DFT results

CoNiSi2 (Pmc21), (010) face, thickness t = 5.8 Å by DFT (LDA) (remark: doubtful: it includes the strain energy of another functional's geometry) -> surface energy per unit area 3.68 J/m²
Sb2Te3, Bi atom occupying a Te lattice site (3-fold site) in a sheet, 1-in-21 replacement by PBE+D3 (remark: doubtful) -> work function Φ 5.00 eV
Pb2Sn2SeS3, sheet by PET-MAD-S 1.6 (machine-learned potential) -> mean 2D Young's modulus 44.35 N/m
NbW (Cmmm), (100) face, thickness t = 6.5 Å by DFT-PBE -> work function Φ 3.85 eV
AlSb by PBE+D4 -> bulk modulus 55 GPa [measured: bulk modulus 59.3 GPa (sphalerite, 300 K, from elastic constants, ultrasonic wave propagation)]
layered LiCoO2 (R-3m), neutral interstitial H, cell size N_atoms = 28 by HSEsol -> theoretical largest energy gap near the Fermi level 2.268 eV, theoretical energy gap between occupied and unoccupied states 0.351 eV, total spin magnetic moment of the cell 1 Bohr magnetons, maximum site-projected spin moment 0.372 Bohr magnetons
PdNiSi2 (Pmn21), (010) face, thickness t = 21.5 Å by DFT-r2SCAN -> work function Φ 4.86 eV
NbWTe4 (P-6m2), neutral antisite Te on the Nb sublattice, relative to the pure elements, supercell of 24 atoms by DFT-PBE (remark: doubtful: it includes the strain energy of another functional's geometry) -> defect formation enthalpy ΔHf 3.29 eV
CuSnO2 (P4mm) by revPBE+D3(BJ) -> average volume per atom 14.8 A^3/atom
ScGa2Al3N6 (Cm), neutral N monovacancy (site 3 of 6), cell size N_atoms = 36 by DFT-PBEsol -> total spin magnetic moment of the cell 1 Bohr magnetons, maximum site-projected spin moment 0.124 Bohr magnetons
Hf4TiS2Se8 (P3m1), neutral antisite S on the Hf sublattice (site 1 of 4), relative to the pure elements, supercell of 45 atoms by DFT-PBE (remark: doubtful: it includes the strain energy of another functional's geometry) -> defect formation enthalpy ΔHf 5.65 eV
CaF2-type CoSi2 by DFT (LDA) -> density of states within about 0.2 eV of the Fermi energy 0.339 states/eV per atom, ⟨vF⟩ 7.570 10⁵ m/s
MgO, neutral O monovacancy, O-rich environment, 54 atoms per supercell by MACE-MPA-0 (machine-learned potential) -> defect formation enthalpy ΔHf 7.43 eV
InSiGeNbO8 (I-4m2) by SevenNet-l3i5+D3(BJ) (machine-learned potential) -> heat of formation -2.14 eV per atom
Pb2SnS3 (P-3m1), neutral Sn monovacancy, relative to the pure elements, supercell of 24 atoms by DFT-PBEsol -> defect formation enthalpy ΔHf 1.68 eV
Mg2CdZnO4 (P3m1) by PBE+D3(BJ) -> CBM effective mass 0.25 m₀
3R-GaSe by PBE+D3(BJ) -> lattice parameter a 3.780 Å, c 23.80 Å, theoretical density 5.031 g/cc, average nearest-neighbor distance 2.467 Å, average interlayer spacing 7.933 Å [measured: a = 3.755, c = 23.91 Å (γ (3R)); GaSe (phase not stated): density 5040 kg/m³]
HfZr4Ti2N7 (Cm) by SevenNet-l3i5 (machine-learned potential) -> bulk modulus 244 GPa
PdNiGe2 (Pmc21), (010) face, thickness t = 18.0 Å by DFT-PBE -> density of states within about 0.2 eV of the Fermi energy 0.407 states/eV per atom
SnSi5Ge6 (Pm), neutral O interstitial, 24-atom cell by SCAN -> theoretical energy gap between occupied and unoccupied states 0.192 eV
GaAlNAs (P3m1), (11-20) face, thickness t = 10.6 Å by DFT (LDA) -> ionisation energy 4.58 eV
CeNi2B2C (I4/mmm) by PET-OMat-S (machine-learned potential) -> heat of formation -0.50 eV per atom
Co, (0001) film, about 12 Å thick by DFT (LDA) -> magnetization M 1.62 μB/atom
ordered In0.5Al0.5P (Pmc21), (010) face, thickness t = 20.8 Å by HSE06@PBE (remark: doubtful: the step to a band edge, which was taken from another method's bands, may not hold here) -> theoretical smallest direct gap 2.441 eV [measured: In0.5Al0.5P (alloy, F-43m): smallest direct gap 2.69 eV (film, 5 K)]